First-principles data

| crystal | symmetry | system | measured | theory | result |
|---|---|---|---|---|---|
| Sc3O5 | C2/c, monoclinic | - | - | r²SCAN | cell volume per atom 12 Å3/atom |
| Cu2Bi2Se5 | C2/m, monoclinic | - | - | r²SCAN+rVV10 | E_form -0.2 eV atom⁻¹ |
| AuMg(114) slab | I41/amd, tetragonal | - | - | r²SCAN | surface energy γ 0.9 J/m^2 |
| LiCdBi | P63mc | (10-10) surface | - | r²SCAN+D4 | surface energy γ 0.4 J/m^2 |
| SnCoSi2 | P2/c, monoclinic | - | - | r²SCAN | cell volume per atom 17 Å3/atom |
| Bi2Au3Cs3 | Ibam, orthorhombic | - | - | HSE06 | theoretical E_g (direct) 1.63 eV; theoretical E_g (with SOC) 1.47 eV |
| magnesium cyanamide(011) slab | Pnma, orthorhombic | - | - | r²SCAN+rVV10 | ionisation energy 6.0 eV |
| WO7N2 | Cm, monoclinic | - | - | r²SCAN+rVV10 | theoretical E_g (direct) 2.25 eV |
| Th3Sb4 | I-43d, cubic | - | volume = 29.51 Å³/atom (diffraction) | r²SCAN+rVV10 | cell volume per atom 30 Å3/atom |
| ordered ZnTe0.5S0.5 | P3, trigonal | - | - | r²SCAN+rVV10 | cell volume per atom 24 Å3/atom |
| ordered Sc0.8Al0.2N | P3m1, trigonal | - | - | r²SCAN | cell volume per atom 11 Å3/atom |
| WGa | Fd-3m | - | - | r²SCAN | calculated density 13.82 g/cm3; decomposition energy ΔE_d (compound minus competing phases) 420 meV/atom; cohesive energy per atom 5.04 eV atom⁻¹; density of states at the Fermi level 0.41 per eV per atom |
| AlFeMnNb(110) slab | F-43m, cubic | - | - | r²SCAN | electron work function 4.5 eV |
| Sc2MgTe4 | C2/m, monoclinic | - | - | r²SCAN+rVV10 | theoretical band gap E_g 0.8 eV |
| AgCaSrF5 | Cmcm, orthorhombic | - | - | r²SCAN | E_form -3.5 eV atom⁻¹ |
| NbMnC | P4/nmm | double counting: fixed, bands: pbesol, kelvin: 600 | - | PBEsol+DMFT at 600 K with a fixed double counting, paramagnetic | energy gap from paramagnetic DMFT 0.0 eV; DMFT mass enhancement 3.51; Sommerfeld coefficient γ per formula unit from DMFT 35.4 mJ/(mol K²); maximum persistent local magnetic moment along one axis in the paramagnetic state (DMFT) 1.53 Bohr magnetons; max. local √⟨m_z²⟩ (DMFT) 2.44 Bohr magnetons |
| ScTi3Pd12 | Im-3m | - | - | r²SCAN | calculated density 10.17 g/cm3; cohesive energy per atom 4.93 eV atom⁻¹; density of states at the Fermi level 0.106 per eV per atom |
| AlNiNa2O4 | Imma, orthorhombic | - | - | r²SCAN | maximum atomic magnetic moment μ_max 0.89 Bohr magnetons; magnetisation μ_0M 0.00 T; energy gain of the FM state over the most stable alternative spin configuration -1 meV per magnetic atom |
| WZnSiN4 | P4122, tetragonal | - | - | r²SCAN | theoretical E_g (direct) 0.67 eV |
| Ti2NbV | Fm-3m | (331) surface | - | r²SCAN | electron work function 3.8 eV |
| A-type yttrium oxide | - | - | Y2O3 (Ia-3): density = 5.01 g/cm³ (theoretical density), cohesive energy = 7.257 eV per atom (heats of formation) | r²SCAN | calculated density 5.54 g/cm3; cohesive energy per atom 7.17 eV atom⁻¹ |
| Ta7Si | C2/m | - | - | r²SCAN | calculated density 15.43 g/cm3; decomposition energy ΔE_d (compound minus competing phases) 23 meV/atom; cohesive energy per atom 7.77 eV atom⁻¹ |
| Al2Fe3Ge | P63/mmc, hexagonal | - | - | r²SCAN | rigidity modulus 75 GPa; modulus of elasticity 192 GPa |
| HfNbSe4 | P3m1 | - | - | r²SCAN+rVV10 | calculated density 6.73 g/cm3; decomposition energy ΔE_d (compound minus competing phases) 45 meV/atom; cohesive energy per atom 5.28 eV atom⁻¹; density of states at the Fermi level 0.24 per eV per atom |